| crystal | symmetry | case | lab value | theory | remark | result |
|---|---|---|---|---|---|---|
| tetragonal CuPt2Y | No. 123 | - | - | PET-OMat-S (machine-learned potential) | - | bulk modulus 146 GPa |
| trigonal AlYN2 | No. 156 | +1.5% uniaxial strain along [1-100] | - | r2SCAN | - | mean transverse strain -0.469 % |
| triclinic Sn2Zn2Cu4Se7S | No. 1 | at 4.5 GPa | - | r2SCAN | - | longest distance from Zn to its first shell of neighbours 2.435 Å; change in volume -5.835 % |
| cubic nickel disilicide | No. 225 | -1.5% biaxial strain in the (110) plane | unstrained NiSi2 (Fm-3m): volume = 13.17 Å³/atom (diffraction) | PBEsol | - | volume 12.8 Å³/atom |
| monoclinic Zn4Se2STe | No. 8 | - | - | PBEsol | - | hole mass (harmonic mean over directions) 0.265 m_e; shear modulus (Hill average) 27.53 GPa; Young's modulus (Hill average) 71.98 GPa; highest zone-centre vibration of the computed cell 289.8 cm⁻¹; energy of mixing from Zn4S3Te and Zn4Se3Te in the Cm structure 5.327 meV/atom; Poisson's ratio (Hill average) 0.307 |
| Ga2Al3As5 | I-4m2 | - | - | LDA | - | volume 22.3 Å³/atom |
| tetragonal tungsten(VI) oxide | No. 113 | - | WO3 (P21/c): density = 7.16 g/cm³ (specific gravity) | HSE06 | - | lattice constant a 7.542 Å; lattice constant c 3.899 Å; density 6.943 g/cm³; longest distance from O to its first shell of neighbours 2.014 Å |
| tetragonal AuBa2O4 | No. 139 | - | - | r²SCAN+D4 | - | volume 16.3 Å³/atom |
| fergusonite LuNbO4 | C2/c | - | - | PBEsol0+SOC | without LO-TO splitting | highest zone-center phonon 843 cm-1 |
| monoclinic Pt2NbSe4Te2 | No. 12 | - | - | PBEsol | - | calculated band gap 0.00 eV |
| RbAgTe | P63/mmc | - | - | r2SCAN | - | formation energy -0.78 eV/atom |
| ZrTiAs2O | C2/m | - | - | r2SCAN | - | density of states within about 0.2 eV of the Fermi level 0.198 states/eV per atom |
| trigonal Nb2LiNaO4 | No. 164 | 1 + 1 superlattice | - | PET-MAD-S 1.6 (machine-learned potential) | - | volume 10.2 Å³/atom |
| Cs2HfBr6 | R-3m | - | - | DD-RSH-CAM+SOC | - | calculated band gap 5.90 eV |
| tetragonal Al2CuNiIr2Ti2 | No. 115 | - | - | optB86b-vdW | - | formation energy -0.73 eV/atom |
| hexagonal NiZrSi | No. 189 | - | - | MACE-MPA-0 (machine-learned potential) | without LO-TO splitting | highest zone-center phonon 372 cm-1 |
| rhombohedral SnZnPAs | No. 160 | - | - | PET-OMAD-S (machine-learned potential) | - | bulk modulus 59 GPa |
| tetragonal BiBa2K2Sb | No. 115 | -1.5% biaxial strain in the (100) plane | - | rev-vdW-DF2 | - | calculated band gap 0.89 eV |
| cubic ZnCa3 | No. 221 | on the lattice of Ca3Mg | - | HISS | - | calculated band gap 0.00 eV |
| cubic SnRhHfLi | No. 216 | - | - | PBEsol | - | static dielectric constant 27.2 |
| rhombohedral AlScPAs | No. 160 | - | - | r2SCAN | - | hole mass (harmonic mean over directions) 0.409 m_e |
| monoclinic Hg3MgS2SeTe | No. 8 | - | - | r2SCAN | - | highest zone-centre vibration of the computed cell 322.5 cm⁻¹; energy of mixing from Hg4S2SeTe and Mg4S2SeTe in the Cm structure 15.63 meV/atom |
| trigonal ZnVCaF6 | No. 149 | - | - | MACE-MPA-0+D3(BJ) (machine-learned potential) | - | shear modulus (Hill average) 31.30 GPa; Young's modulus (Hill average) 83.16 GPa; elastic constant C11 128.0 GPa; elastic constant C12 68.04 GPa; elastic constant C13 67.24 GPa; elastic constant C33 85.55 GPa |
| SnSbO2I | I4mm | - | - | PBEsol | - | formation energy -1.19 eV/atom |